Simulation summary

According to HSE06+D3(BJ), a neutral Nb self-interstitial (Nb_i) in niobium molybdenum selenide Nb2MoSe6 (P-1) (calculated in a cell of 36 atoms) has a D(E) averaged from about 0.4 eV below to about 0.4 eV above E_F of 0.229 states/eV per atom. At the r2SCAN level, Sb substituting for Bi (SbBi) (site 2 of 2) in Bi4 Ge1 Te7 (P-3m1) (1 out of 12) shows a calculated largest energy gap near the Fermi level of 0.719 eV and a calculated gap between the highest occupied and lowest unoccupied levels of 0.719 eV. In the lab, undoped Bi4 Ge1 Te7 (P-3m1) shows a band gap of 0.22 eV (0 K, intrinsic conductivity against temperature). According to BEEF-vdW, a neutral Zn vacancy defect (VZn) (site 4 of 8) in ordered ZnSe0.5Te0.5 (P3m1) (calculated in a cell of 48 atoms) (remark: doubtful: the moment doesn't fit the electron count, so bands are partly filled on this k-mesh) has a net magnetic moment of the simulation cell (spin only) of 0.859 μB and a maximum local spin moment of 0.114 μB. At the HSE06 level, a (110)-oriented film of Y2CuGa intermetallic (thickness of about 7 Å, with substitution of the outermost Ga by Au) shows a calculated band gap of 0.00 eV. At the PBEsol level, Fe substituting for Ge (FeGe) in A15 Mo3Ge (Pm-3n) (1 out of 8) (remark: doubtful) shows a net magnetic moment of the simulation cell (spin only) of 2.622 μB. According to r2SCAN, a neutral Ti vacancy (site 5 of 5) in WTi5C4Si2 (P3m1) (48-atom cell, from the pure elements) has a defect formation energy of 6.46 eV. According to HSE06, a neutral interstitial H atom (H_i) in yttrium carbide YC (C2/m) (supercell size: 24 atoms, chemical potential limit: C-rich) (remark: doubtful: it includes the strain energy of another functional's geometry) has a defect formation energy of -1.12 eV. At the LDA level, PuAl4 intermetallic (Imma) (remark: not the ground state; doubtful: it includes the strain energy of another functional's geometry) shows a ΔH_f of -0.27 eV/atom. In the lab, it shows a formation enthalpy of -0.298 eV/atom (298 K). At the HISS level, Cd substituting for Zn (CdZn) in Ba2PtCuZn6 intermetallic (R-3m) (1 out of 18) shows a D(E) averaged from about 0.4 eV below to about 0.4 eV above E_F of 0.427 states/eV per atom. At the PBEsol level, a neutral Sr vacancy defect (VSr) (20-fold site) in Sr3Ag2Ga7 intermetallic (C2/m) (36-atom cell, μ_i = μ_i(pure element)) shows a defect formation energy of 2.42 eV. At the PBEsol level, Na substituting for Nb (NaNb) in niobium carbide Nb2C (P-3m1) (1 out of 18) shows a D(E) averaged from about 0.4 eV below to about 0.4 eV above E_F of 0.536 states/eV per atom. According to r2SCAN, PtNi4 intermetallic (I4/m) has a lattice constant a of 5.677 angstrom, a cell length c of 3.601 angstrom, a theoretical density of 12.30 g/cm³, a mean nearest-neighbour distance of 2.483 angstrom and a shortest interatomic distance d_min of 2.467 angstrom. At the r2SCAN level, Cd1 Ge1 K2 Se4 (I-42m) shows an orientationally averaged effective hole mass (harmonic average) of 0.947 m0. According to OFR2, Sc substituting for Zr (ScZr) in zirconium tungsten titanium telluride Zr2WTiTe8 (P-1) (1 out of 6) has a D(E) averaged from about 0.4 eV below to about 0.4 eV above E_F of 0.518 states/eV per atom. According to CHGNet 0.3.0 (machine-learned potential), the rubidium titanium vanadium fluoride Rb4TiVF10 (C2/m) has a volume of 19.5 Å3/atom. At the mBEEF level, a neutral As-on-Ga antisite defect (AsGa) (site 2 of 2) in As7 Ga2 In6 Sb1 (Cm) (calculated in a cell of 48 atoms) shows a calculated gap between the highest occupied and lowest unoccupied levels of 0.000 eV. According to LDA, a neutral Cs vacancy defect (VCs) (next to 4 Bi and 7 Cs) in ordered Cs2.5K0.5Bi (P-6m2) (32-atom cell, μ_i = μ_i(pure element)) (remark: doubtful: it includes the strain energy of another functional's geometry) has a defect formation energy of 1.39 eV. According to MS1, Ag6ZrSnSe8 (Amm2) (remark: doubtful: it includes the strain energy of another functional's geometry) has a ΔH_f of -0.29 eV/atom. At the r2SCAN0 level, F substituting for O (FO) in B2 Co1 O6 Sn1 (R-3) (1 out of 18) (remark: doubtful) shows a calculated largest energy gap near the Fermi level of 2.164 eV. According to PBEsol, a neutral Y vacancy defect (VY) (site 1 of 3) in lanthanum yttrium oxide LaY3O6 (R3) (30-atom cell, μ_i = μ_i(pure element)) has a defect formation energy of 13.41 eV. At the r2SCAN level, Ti6CuAl2 intermetallic (P-62m) shows a volume of 16.3 Å3/atom. According to N12, Zr4PdAu intermetallic (P4/mmm) has a D(E) averaged from about 0.4 eV below to about 0.4 eV above E_F of 0.689 states/eV per atom. According to HISS, a (010) slab of copper manganese bismuth selenide CuMnBiSe3 (P21/m) (t_film = 7.9 Å) (remark: not the ground state) has a net spin moment of 0.83 μ_B/atom. At the r2SCAN level, a (110) slab of titanium molybdenum silicide Ti3MoSi4 (Cmc21) (t_film = 11.7 Å) shows a D(E) averaged from about 0.2 eV below to about 0.2 eV above E_F of 0.625 states/eV per atom.